First-principles data

rigid-ion Morse (force field) predicts that SnGeO4 (Cmmm) (+1.5% biaxial strain in the (010) plane) has a volume of 10.9 Å³/atom. vdW-DF predicts that cubic lead difluoride (biaxially strained by -1.2% in the (001) plane) has a mean electron mass of 0.64 m_e. r2SCAN+rVV10 gives Te (Pmma) a density of states within about 0.2 eV of the Fermi level of 0.517 states/eV per atom, a shear modulus (Hill average) of 7.89 GPa, a Young's modulus (Hill average) of 22.28 GPa, a Poisson's ratio (Hill average) of 0.412, a longitudinal speed of sound in a polycrystal of 2.830 km/s and a transverse speed of sound in a polycrystal of 1.095 km/s. In experiments on Te (A8, P3121), the shear modulus is 16.7 GPa and the Young's modulus is 41.2 GPa. In experiments on Te (P3121), the longitudinal speed of sound is 2610 m/s. In experiments on Te (P3221), the transverse speed of sound is 1.41 km/s (polycrystal, 98% dense, ultrasonic pulse-echo). In experiments on Te (hexagonal, P3121), the Poisson's ratio is 0.33. GGA-PBE gives lead strontium tin oxide (PbSrSn$_{2}$O$_{6}$) (#123) a mean electron mass of 0.21 m_e. revPBE predicts that a 2D sheet of BiNbS$_{2}$Se$_{2}$ (in-plane ε$_{xx}$ = ε$_{yy}$ = +1.5%) has an energy relative to the unstrained cell of 3.136 meV/atom and a mean in-plane stress, positive in tension of 0.825 N/m. GGA-PBEsol gives cobalt vanadium silicide (Co$_{3}$V$_{2}$Si$_{4}$) (#164) a lattice constant a of 3.742 Å, a lattice constant c of 9.607 Å, a density of 5.574 g/cm³ and a mean distance to the nearest neighbour of 2.299 Å. PET-OMat-S (machine-learned potential) gives Ta$_{3}$NbCo$_{8}$ intermetallic (#160) a lowest optical phonon at the zone centre (negative if imaginary) of 15.10 cm⁻¹. PET-OMat-S (machine-learned potential) gives CuNiSeTe (#160) a volume of 17.8 Å³/atom. HSE06 hybrid DFT gives LaTiO3 (I4/mcm) a theoretical band gap of 0.00 eV. In experiments on LaTiO3 (orthorhombic perovskite, Pnma), the band gap is 0.2 eV (Mott gap). GGA-PBEsol gives lithium bisulfide (LiHS) (#26) (under uniaxial strain of -3% in the [010] direction, other dimensions fixed) a mean distance to the nearest neighbour of 1.715 Å, a shortest distance from H to its first shell of neighbours of 1.358 Å and a longest distance from H to its first shell of neighbours of 1.359 Å. GGA-PBEsol gives Li$_{2}$IrIn intermetallic (#216) (remark: doubtful) a density of 8.779 g/cm³. GGA-PBE predicts that rhombohedral tetraaluminium tricarbide (biaxially strained by +1.6% in the (0001) plane) has a volume of 12.0 Å³/atom. In the lab, unstrained Al4C3 (R-3m) shows a volume of 11.42 Å³/atom (diffraction).